Simulation summary

formula	space group	theory	result	measured
Rb₂Sr₂GeNb₂O₁₀	Ccce, No. 68	DFT (r2SCAN)	computed minimum direct band gap 1.68 eV	-
BaAg₂TiTe₄	I-42m, No. 121	hybrid DFT (HSE06)	computed minimum direct band gap 0.46 eV	-
Zr₂SnO₅	Iba2, No. 45	hybrid DFT (HSE06)	computed minimum direct band gap 3.55 eV; mass density 5.84 g/cm³	-
tin(II) sulfate	Pnma, No. 62	hybrid DFT (HSE06)	computed minimum direct band gap 5.42 eV	-
CdZnO₂	P3m1, No. 156	B3LYP	computed minimum direct band gap 1.79 eV; mass density 6.02 g/cm³; decomposition energy (negative if stable) 55 meV/atom	-
Ac₂SiF₂	P-3m1, No. 164	hybrid DFT (HSE06)	computed minimum direct band gap 0.89 eV; computed band-gap energy (incl. SOC) 0.71 eV	-
BeNiF₆	R-3, No. 148	hybrid DFT (HSE06)	computed minimum direct band gap 3.71 eV	-
RaSi₂S₅	I-42d, No. 122	hybrid DFT (HSE06)	computed minimum direct band gap 4.01 eV; computed band-gap energy (incl. SOC) 4.00 eV	-
Ag3ReO4Se	P213	hybrid DFT (HSE06)	computed minimum direct band gap 2.02 eV; computed band-gap energy (incl. SOC) 1.90 eV	-
InBF4	Pnma	hybrid DFT (HSE06)	computed minimum direct band gap 5.29 eV; computed band-gap energy (incl. SOC) 5.24 eV	-
BaLaAlO₄	Pnma, No. 62	hybrid DFT (HSE06)	computed minimum direct band gap 4.43 eV; computed band-gap energy (incl. SOC) 4.30 eV; mass density 6.41 g/cm³; decomposition energy (negative if stable) 41 meV/atom	-
hexagonal La2O3	P-3m1	hybrid DFT (HSE06)	computed minimum direct band gap 5.40 eV; computed band-gap energy (incl. SOC) 5.26 eV; mass density 6.62 g/cm³; decomposition energy (negative if stable) 19 meV/atom	band gap = 5.8 eV (hexagonal), density = 6500 kg/m³; La2O3 (C-form, Ia-3): optical gap = 5.6 eV (film, onset of strong absorption, UV absorption edge)
Ag₂PbMgSe₄	I-4, No. 82	HSEsol	computed minimum direct band gap 0.53 eV; mass density 5.80 g/cm³	-
lithium metagermanate	Cmc2₁, No. 36	hybrid DFT (HSE06)	computed minimum direct band gap 5.73 eV; computed band-gap energy (incl. SOC) 5.67 eV	optical gap = 6.0 eV
MgAlBO₄	P2₁/m, No. 11	hybrid DFT (HSE06)	computed minimum direct band gap 7.17 eV	-
Cd₂TeS	I-42d, No. 122	hybrid DFT (HSE06)	computed minimum direct band gap 1.59 eV; computed band-gap energy (incl. SOC) 1.45 eV	-